Calculated properties

DFT-PBE run on cobalt tetraphosphide (No. 71), P = 6 GPa finished: calculated Eg = 0.00 eV
r2SCAN+rVV10 run on Mo2S3Te (P3m1) finished: calculated minimum vertical band gap = 1.032 eV
DFT-PBEsol run on MgZnO2 (R-3m), +1.2% biaxial strain in the (0001) plane finished: calculated Eg = 2.46 eV; vs experiment: MgZnO2 (alloy, P63mc): band gap = 4.5 eV (film)
MACE-MPA-0 (machine-learned potential) run on Zr4C3N (No. 166), under biaxial strain of -1.6% in the (10-10) plane finished: strain-induced change in total energy = 12.52 meV/atom, average in-plane stress (σxx + σyy)/2 (tensile > 0) = -9.845 GPa
DFT-PBEsol run on Cr2GaCuSe6 (No. 146), uniaxially strained by -0.5% along [0001] finished: D(E) averaged from about 0.2 eV below to about 0.2 eV above EF = 0.347 states/eV per atom, spin polarisation of the electronic states near the Fermi level = 53.63 %, largest atomic spin magnetic moment = 2.530 Bohr magnetons, strain-induced change in total energy = 0.080 meV/atom, uniaxial stress σ (positive in tension) = -0.215 GPa
DFT-PBE run on TiHfSr3O7 (No. 107) finished: calculated minimum vertical band gap = 2.169 eV
PET-MAD-S 1.6 (machine-learned potential) run on GeSi2 (No. 156), uniaxially strained by -1% along [0001] finished: V/N = 20.9 Å³ per atom
DFT-PBEsol run on NiRuSi4 (No. 166), P = 6 GPa finished: volumetric strain = -3.311 %
optB88-vdW run on BaSrSnTiO6 (F-43m), at 5 GPa finished: V/N = 13.1 Å³ per atom
DFT-PBE run on Mn3MgS4 (No. 164), P = 1.5 GPa finished: largest atomic spin magnetic moment = 4.122 Bohr magnetons
PBE+U run on Fe2Sr4O7 (No. 64) finished: net magnetic moment μ = 0.00 μ_B/atom
DFT-r2SCAN run on BiKF4 (No. 166) finished: lowest optical phonon frequency at Γ (imaginary shown as negative) = 70.89 cm-1
DFT-PBE run on CdPbSe2 (No. 166) finished: elastic stiffness coefficient c13 = 40.10 GPa, elastic stiffness coefficient c33 = 78.47 GPa, elastic stiffness coefficient c44 = 23.92 GPa, Voigt-Reuss-Hill Poisson ratio ν_VRH = 0.324, longitudinal sound speed in the polycrystalline material = 3.317 km s⁻¹, polycrystalline shear wave velocity = 1.694 km s⁻¹
GLLB-SC run on Sr2BN2Cl (R-3m) finished: calculated Eg = 5.23 eV
PET-OMat-S (machine-learned potential) run on hcp lutetium finished: V/N = 29.5 Å³ per atom; vs experiment: volume = 29.69 Å³/atom (diffraction)
Tersoff (force field) run on lonsdaleite germanium, +3.6% [11-20]/[0001] shear strain finished: strain-induced change in total energy = 4.879 meV/atom, shear stress = 1.907 GPa